First-principles data

formula; symmetry; case; theory; result; measured
HfTi3O8; Cm; -; DFT (PBE); m_e* 0.71 m0; -
vacancy-ordered double perovskite rubidium hexachlorotitanate(IV); Fm-3m; -; DFT (PBE); calculated band gap 2.2 eV; -
CaAgGaSb2; P3m1; -; DFT (PBEsol); volume 26 Å³/atom; -
LiO2Sb; P4mm; -; PBE+D3(BJ); formation energy per atom -1.6 eV atom⁻¹; -
CsSnI2Br; Imma; Imma order; MACE-MPA-0 (machine-learned potential); volume 47 Å³/atom; -
MnNb; Cmmm; -; rSCAN; net magnetization 1.1 μB/atom; -
ordered Sr0.5Ca0.5O; P4/mmm; -; r2SCAN meta-GGA; "C13 53.32 GPa; C33 204.0 GPa; C44 64.72 GPa; Poisson's ratio ν_H in the Hill approximation 0.229; longitudinal acoustic velocity (polycrystalline average) 6.759 km s⁻¹; S-wave velocity of the polycrystalline material 4.008 km s⁻¹"; -
HfMo5N6; P-6m2; -; PET-MAD-S 1.6 (machine-learned potential); volume 10 Å³/atom; -
Mo2SSe2Te; Pm; -1% uniaxial strain along [010]; HSE06@PBE; calculated band gap 1.1 eV; -
β-PbO2; P42/mnm; -; DFT (PBEsol); volume 14 Å³/atom; volume = 13.87 Å³/atom (diffraction)
L12 Cu3Pd; -; -; MACE-MPA-0 (machine-learned potential); bulk modulus B_0 142 GPa; -
ordered W0.5Mo0.5S2; -; ultrathin sheet, cell parameters taken from WMoSe4; DFT (PBE); E_vac − E_CBM 4.8 eV; -